Compound & Symmetry & Case & Functional & Remark & Result & observed \\
\hline
intermetallic LaRh$_{2}$InPb & I4mm, tetragonal & - & MACE-MPA-0 (machine-learned potential) & - & shear modulus (Hill average) 12.58 GPa; Young's modulus (Hill average) 35.85 GPa; elastic constant C11 84.70 GPa; elastic constant C12 72.33 GPa; elastic constant C13 74.44 GPa; elastic constant C33 114.9 GPa & - \\
Fe4GaAlB4 & Cmmm & no spin & GGA-PBEsol & doubtful: it includes the strain energy of another functional's geometry & energy relative to the ferromagnetic start 45.50 meV per Fe atom & - \\
titanium molybdenum aluminum carbide (Ti$_{3}$Mo$_{3}$Al$_{2}$C$_{4}$) & P3m1, trigonal & - & r²SCAN & - & formation energy -0.56 eV/atom & - \\
AlTlPAs & P3m1, trigonal & - & DFT-LDA & - & formation energy -0.13 eV/atom & - \\
lutetium tantalate & P-4m2, tetragonal & under an applied pressure of 5 GPa & HSE06@PBE & - & theoretical smallest direct gap 5.047 eV & - \\
magnesium scandium gallium oxide (MgScGaO$_{4}$) & R3m, rhombohedral & under biaxial strain of +1.5% in the (0001) plane & GGA-PBEsol & - & volume 11.4 Å³/atom & - \\
hafnium tin oxide (HfSnO$_{4}$) & R-3m, rhombohedral & - & GGA-PBE & - & volume 11.2 Å³/atom & - \\
ZrHfGeSiO$_{8}$ & I-4, tetragonal & under uniaxial strain of +0.75% in the [100] direction & GGA-PBE & doubtful & hole mass (harmonic mean over directions) 1.488 m_e & - \\
cuprite cuprous oxide & - & under biaxial strain of +2.4% in the (001) plane & GGA-PBEsol & - & volume 12.8 Å³/atom & unstrained Cu2O (Pn-3m): volume = 12.96 Å³/atom (diffraction) \\
SiGe & R3m & -0.5% biaxial strain in the (11-20) plane & HSE & - & theoretical smallest direct gap 1.387 eV & - \\
sodium silver sulfide (Na$_{3}$AgS$_{2}$) & Ibam, orthorhombic & under biaxial strain of +1% in the (001) plane & GGA-PBEsol & without LO-TO splitting & highest zone-center phonon 315 cm-1 & - \\
magnesium zinc oxide (Mg$_{3}$Zn$_{5}$O$_{8}$) & Pm, monoclinic & Pm ordered phase, 42% dissimilar pairs & PBE0 & doubtful: it includes the strain energy of another functional's geometry & energy relative to the Pm order with 46% unlike pairs 0.577 meV/atom & - \\
SnSiO4 & P2 & - & HSE06@PBE & - & theoretical smallest direct gap 4.015 eV & - \\
V$_{2}$Zr$_{2}$GeSi & P4mm, tetragonal & - & GGA-PBEsol & - & volume 16.2 Å³/atom & - \\
orthorhombic OsB2 & Pmmn & - & GGA-PBEsol & doubtful: it includes the strain energy of another functional's geometry & formation energy -0.23 eV/atom & - \\
intermetallic Ag$_{2}$PdSn & Pm, monoclinic & under biaxial strain of -1% in the (100) plane & r²SCAN & - & theoretical band gap 0.00 eV & - \\
K$_{6}$Si$_{2}$O$_{7}$ & P2$_{1}$/c, monoclinic & under uniaxial strain of +2.4% in the [010] direction & PET-OMAD-S (machine-learned potential) & - & volume 17.0 Å³/atom & unstrained K6Si2O7 (P21/c): volume = 17.05 Å³/atom (diffraction) \\
wurtzite InAs & P63mc & - & PET-OMat-S (machine-learned potential) & without LO-TO splitting & highest zone-center phonon 199 cm-1 & InAs (P63mc): highest zone-centre phonon = 217.2 cm⁻¹ (nanostructure, 78 K, Raman scattering) \\
Ni & I4/mmm & - & DFT-LDA & doubtful & density of states within about 0.4 eV of the Fermi level 2.065 states/eV per atom & - \\
tantalum vanadium carbide (Ta$_{2}$VC$_{3}$) & I4/mmm, tetragonal & under biaxial strain of +0.75% in the (001) plane & r²SCAN & - & volume 10.7 Å³/atom & - \\
ZnCd$_{3}$S$_{3}$Se & R3m, rhombohedral & under biaxial strain of +1.6% in the (10-10) plane & GGA-PBEsol & - & lowest optical phonon at the zone centre (negative if imaginary) 50.83 cm⁻¹ & - \\
Al$_{3}$PAsSb & P3m1, trigonal & - & GGA-PBEsol & - & lowest optical phonon at the zone centre (negative if imaginary) 51.59 cm⁻¹ & - \\
HfTiGe2 & Pmma & -1.2% uniaxial strain along [001] & WC & - & density of states within about 0.2 eV of the Fermi level 0.487 states/eV per atom & - \\
Ni$_{2}$Pt$_{2}$SiGe$_{3}$ & Pm, monoclinic & - & DFT-LDA & doubtful: it includes the strain energy of another functional's geometry & formation energy -0.50 eV/atom & - \\